First-principles data

- orthorhombic PbTiO3 [Amm2], +1% biaxial strain in the (001) plane: GW (G₀W₀@PBE) calculated minimum direct band gap 4.267 eV
- BaHfH6 [C2/m]: GGA-PBEsol volume 9 Å^3/atom
- orthorhombic ordered Ba0.5Sr0.5PbO3 [Imm2]: GGA-PBEsol (remark: doubtful) hole effective mass m_h* harmonically averaged over directions 0.875 m_0
- ordered SnTe0.75Se0.25, 2D sheet, on the lattice of Ge4Te3Se: GGA-PBE mean nearest-neighbour distance 2.942 Å, height difference Δz between the highest and lowest atoms 3.561 Å, mean distance between the Sn site and its first-shell neighbors 3.028 Å
- TaVSe5 [I4mm], at 4 GPa: GGA-PBEsol a-axis lattice constant 6.597 Å, lattice parameter c 10.53 Å, ρ 4.541 g/cm^3, mean nearest-neighbour distance 2.277 Å, average distance from the Se site to its 2 nearest neighbors 2.341 Å
- hexagonal Cd3B2Pb3C2 [P-6m2], at 12 GPa: GGA-PBE a-axis lattice constant 3.825 Å, lattice parameter c 13.83 Å, ρ 9.519 g/cm^3, mean nearest-neighbour distance 2.319 Å, minimum first-shell coordination distance d_min of Pb 2.208 Å, longest Pb bond length in the first coordination shell 2.481 Å
- tetragonal ordered Ge0.75Si0.25 [P-4m2], +4.5% shear strain between [100] and [001]: GGA-PBEsol energy relative to the unstrained structure 8.832 meV per atom, τ_shear 2.786 GPa
- W2NbCrN4 [P3m1], -2% biaxial strain in the (0001) plane: PET-OMat-S (machine-learned potential) volume 10 Å^3/atom
- rhombohedral LiLa2FeO6 [R-3], +2.4% biaxial strain in the (0001) plane: r2SCAN meta-GGA net magnetization 0.3 μB/atom
- cubic Zr3VC4 [Pm-3m], +2% biaxial strain in the (110) plane: WC density of states within about 0.2 eV of the Fermi energy 0.370 states/eV per atom
- Ge2HfSiN4O2 [P1], -1% uniaxial strain along [010]: GGA-PBEsol electron effective mass m* 0.44 m_0
- monoclinic HgBiO2 [C2/m]: PBE+D3 (remark: doubtful) hole effective mass m_h* harmonically averaged over directions 2.408 m_0
- Sc3GaSi [Pm-3m]: PET-OMAD-S (machine-learned potential) formation energy -0.2 eV atom⁻¹
- Ir2PtNiSi4 [Amm2], -1.2% biaxial strain in the (010) plane: GGA-PBEsol volume 13 Å^3/atom
- PbO, 2D sheet: HSE03 electron affinity 1.8 eV
- monoclinic Mg10TlGa [C2]: PBE+D3(BJ) (remark: doubtful: it includes the strain energy of another functional's geometry) formation energy 0.0 eV atom⁻¹
- monoclinic ordered Ge0.25Si0.75O2 [C2/m], +2.25% biaxial strain in the (010) plane, other dimensions held: GGA-PBE calculated minimum direct band gap 3.192 eV
- rhombohedral Li4CaHgSn2 [R-3m]: vdW-DF-cx volume 20 Å^3/atom
- ferberite (FeWO4), spins ferromagnetic: GGA-PBE density of states within about 0.4 eV of the Fermi energy 0.454 states/eV per atom, spin polarization ratio near the Fermi energy -99.86 %, maximum local spin moment 3.571 Bohr magnetons; vs experiment: FeWO4 (P2/c): ordered moment 4.75 μB (for Fe, 30 K, neutron powder diffraction)
- tetragonal ordered Ba0.5Ca0.5TiO3 [P4/mmm], +1.8% shear strain between [110] and [001]: HSE06 hybrid DFT calculated band gap E_g 3.3 eV
- tetragonal Ba3Y2O5F2 [I4/mmm]: SevenNet-0 (machine-learned potential) shear modulus (VRH average) 37.18 GPa, aggregate Young's modulus Y (VRH) 97.37 GPa, elastic modulus C11 147.7 GPa, elastic modulus C12 70.19 GPa, elastic modulus C13 52.29 GPa, elastic modulus C33 127.0 GPa
- orthorhombic VMnB [Fmmm], on the lattice of NbMnB: GGA-PBE net magnetization 0.3 μB/atom
- MgZn2HgSe4 [Pmm2], +1% biaxial strain in the (001) plane: GGA-PBE calculated minimum direct band gap 0.665 eV
- rock salt SnTe: r2SCAN+SOC volume 32 Å^3/atom; vs experiment: volume 31.11 Å³/atom (diffraction)
- trigonal ordered In0.5Al0.5N [P3m1]: SevenNet-0 (machine-learned potential) volume 13 Å^3/atom
- orthorhombic Ba2TiSnO6 [Pmm2]: revPBE (remark: doubtful) hole effective mass m_h* harmonically averaged over directions 1.166 m_0
- hexagonal Be5Zn [P6/mmm]: RPBE volume 10 Å^3/atom
- trigonal NiZn5O6 [P3m1]: rigid-ion Morse (force field) volume 12 Å^3/atom
- ZrCoBi [F-43m], +1.5% biaxial strain in the (110) plane: r2SCAN meta-GGA energy relative to the unstrained structure 6.103 meV per atom, mean biaxial stress (tension positive) 3.271 GPa
- monoclinic Hg2ZnTe3 [C2], +1% uniaxial strain along [100], other dimensions held: GGA-PBE calculated minimum direct band gap 0.862 eV
- monoclinic B3As3N8 [Pm]: PET-OMat-S+D3(BJ) (machine-learned potential) (remark: without LO-TO splitting) highest optical phonon frequency at Γ 1230 cm-1
- ScAlN2 [R3m]: GGA-PBEsol calculated band gap E_g 2.9 eV